DFT results

formula & symmetry & system & functional & remark & result & experiment \\
\hline
CoNi$_2$RuSi$_4$ & Pm & pressure: 6 GPa & r2SCAN & - & DOS near E$_F$ (about ±0.2 eV) 0.282 states/eV per atom; spin polarization P close to the Fermi level -25.31 %; maximum local spin moment 0.634 Bohr magnetons & - \\
AlB2-type ThAl$_2$ & - & uniaxial strain ∥ [0001]: +2.4%, transverse dimensions constant & r2SCAN & - & DOS near E$_F$ (about ±0.2 eV) 0.204 states/eV per atom; average v$_F$ 4.588 10⁵ m/s; ΔE vs. the undeformed cell 4.922 meV/atom; σ (uniaxial, tension positive) 2.709 GPa & - \\
Ge2SbGaTe5 & P3m1 & +3% biaxial strain in the (0001) plane & LDA & doubtful & DOS near E$_F$ (about ±0.2 eV) 0.231 states/eV per atom & - \\
Cu$_2$TlSe$_2$ & I4/mmm & -1.5% [100] uniaxial strain & PBEsol & - & DOS near E$_F$ (about ±0.2 eV) 0.450 states/eV per atom; ΔE vs. the undeformed cell 0.807 meV/atom; σ (uniaxial, tension positive) -0.836 GPa & - \\
FeNi$_3$ & Cmmm & - & PBE & - & DOS near E$_F$ (about ±0.2 eV) 1.020 states/eV per atom; spin polarization P close to the Fermi level -68.46 %; maximum local spin moment 2.674 Bohr magnetons & FeNi3 (Pm-3m): ordered moment 2.97 μB (for Fe, neutron diffraction) \\
Hf$_3$PtSi$_4$ & Pm & constrained to the Ti$_3$PtSi$_4$ lattice & PBEsol & - & DOS near E$_F$ (about ±0.2 eV) 0.397 states/eV per atom & - \\
Mo3Al & Immm & - & PBE & - & DOS near E$_F$ (about ±0.2 eV) 0.769 states/eV per atom; average v$_F$ 3.702 10⁵ m/s & - \\
La$_2$TiFeO$_6$ & P4/mmm & - & r2SCAN+rVV10 & - & DOS near E$_F$ (about ±0.2 eV) 0.236 states/eV per atom; spin polarization P close to the Fermi level -66.26 %; maximum local spin moment 3.690 Bohr magnetons & - \\
HfTiSe4 & P-3m1 & on the lattice of HfTiS4 & optB88-vdW & - & DOS near E$_F$ (about ±0.2 eV) 0.239 states/eV per atom & - \\
AlB2-type HfB$_2$ & P6/mmm & -0.8% [0001] uniaxial strain & LDA & - & DOS near E$_F$ (about ±0.2 eV) 0.099 states/eV per atom; ΔE vs. the undeformed cell 0.995 meV/atom; σ (uniaxial, tension positive) -3.556 GPa & - \\
Cr$_3$Ge & Pm$\bar{3}$n & -2% [110] uniaxial strain & LDA & - & DOS near E$_F$ (about ±0.2 eV) 0.733 states/eV per atom & - \\
TiMoSi4 & Amm2 & +2.4% biaxial strain in the (100) plane & SCAN & - & DOS near E$_F$ (about ±0.2 eV) 0.531 states/eV per atom & - \\